cobalt indium titanium oxide CoIn<sub>2</sub>TiO<sub>6</sub> (space group R3) by DFT-HSE06 => net spin moment 0.30 μ_B/atom
CrRh intermetallic (space group Pmma) by DFT-PBEsol => mean atomic volume 12.5 Å³ per atom
VBO<sub>3</sub> (space group R-3) by MACE-MPA-0 (machine-learned potential) (remark: not the ground state) => mean atomic volume 9.4 Å³ per atom; vs measured: VBO3 (R-3c): volume 8.64 Å³/atom (diffraction)
ordered Hf<sub>0.75</sub>Zr<sub>0.25</sub>O<sub>2</sub> (space group P-4m2) by SCAN (remark: doubtful: it includes the strain energy of another functional's geometry) => formation energy -3.86 eV per atom
ScBi2Se4 (space group R-3m) by r²SCAN+rVV10 => formation energy -0.82 eV per atom
IrRh<sub>6</sub>In intermetallic (space group P4/mmm) by DFT-HSE06 => computed E<sub>gap</sub> 0.00 eV
C4H5N3O2 (space group P1), at 4 GPa by PET-MAD-S 1.6+D3(BJ) (machine-learned potential) (remark: doubtful: it relaxed to a cell whose proportions differ from the given one's by over 8%) => mean atomic volume 7.9 Å³ per atom; vs measured: C4H5N3O2 (P1) at ambient pressure: volume 9.69 Å³/atom (105 K, diffraction)
Mn2FePtPd2 (space group P4mm), -1.5% uniaxial strain along [110] by DFT-PBEsol (remark: not the ground state) => mean atomic volume 13.9 Å³ per atom
WCu<sub>5</sub> intermetallic (space group Amm2), -4.5% equibiaxial strain in (100) by DFT-r2SCAN => N(E) within ~0.2 eV of E<sub>F</sub> 0.492 states/eV per atom, E<sub>strained</sub> − E<sub>unstrained</sub> 67.38 meV per atom, ⟨σ<sub>∥</sub>⟩ (tension positive) -21.19 GPa
Ca4SbSe2Cl (space group I4/mmm) by BLYP => computed E<sub>gap</sub> 1.43 eV
Ta<sub>2</sub>Ru<sub>5</sub> intermetallic (space group R-3m) by PET-OMAD-S (machine-learned potential) (remark: without LO-TO splitting) => maximum zone-center phonon frequency (no LO-TO splitting) 215 cm^-1
lanthanum uranium oxide La<sub>6</sub>UO<sub>12</sub> (space group R-3), +1.5% equibiaxial strain in (0001) by DFT-r2SCAN => softest optical mode frequency at q = 0 (negative if unstable) 84.55 cm^-1, ε<sub>∞</sub> (isotropic average) 4.282, zero-frequency electronic refractive index (directional average) 2.069, birefringence Δn (n<sub>e</sub> − n<sub>o</sub>) -0.043
Ta3Cr7FeAl (space group P3m1) by DFT-HSE06 => computed E<sub>gap</sub> 0.00 eV
Ir<sub>2</sub>CoCuAl<sub>2</sub> intermetallic (space group P4mm) by DFT-PBEsol => mean atomic volume 12.5 Å³ per atom
mercury cadmium telluride HgCd<sub>6</sub>Te<sub>7</sub> (space group I-4m2) by Stillinger-Weber (force field) => bulk modulus K 43 GPa
Ca2LiAuIn4 (space group Amm2) by DFT-r2SCAN => formation energy -0.53 eV per atom
MgCu<sub>2</sub>SiSe<sub>4</sub> (space group Pmn2<sub>1</sub>) by DFT-PBEsol => computed minimum direct band gap 0.872 eV
Co2Pd3Ni2 (space group R3m) by DFT-r2SCAN (remark: doubtful: it includes the strain energy of another functional's geometry) => formation energy 0.07 eV per atom
POBr<sub>3</sub> (space group Pmn2<sub>1</sub>), with the lattice vectors of POCl<sub>3</sub> by rev-vdW-DF2 => computed minimum direct band gap 2.797 eV
Ti2Te (space group P63/mmc) by r²SCAN+SOC => computed E<sub>gap</sub> 0.00 eV
KAg3CdC6N6 (space group P312), +1% biaxial strain in the (0001) plane by DFT-r2SCAN => mean atomic volume 20.1 Å³ per atom
barium titanium phosphide BaTiP<sub>2</sub> (space group Cmcm) by OFR2 => mean atomic volume 23.6 Å³ per atom
NbAgCu<sub>4</sub> intermetallic (space group F-43m) by PET-OMat-S (machine-learned potential) => mean atomic volume 13.6 Å³ per atom
cobalt nickel oxide Co<sub>3</sub>Ni<sub>9</sub>O<sub>16</sub> (space group P-4m2) by PBE+U => formation energy -1.16 eV per atom